Computed values

With DFT (r2SCAN), we obtain for the (210) surface of pyrite-type NiAs2 (Pa-3) (no spin) an E<sub>vac</sub> − E<sub>F</sub> of 4.96 eV. Calculations on cubic double perovskite barium magnesium tungstate with r²SCAN+rVV10 yield a V/N of 13.2 Å^3/atom. Experimentally, Ba2MgWO6 (Fm-3m) has a volume of 13.32 Å³/atom (diffraction).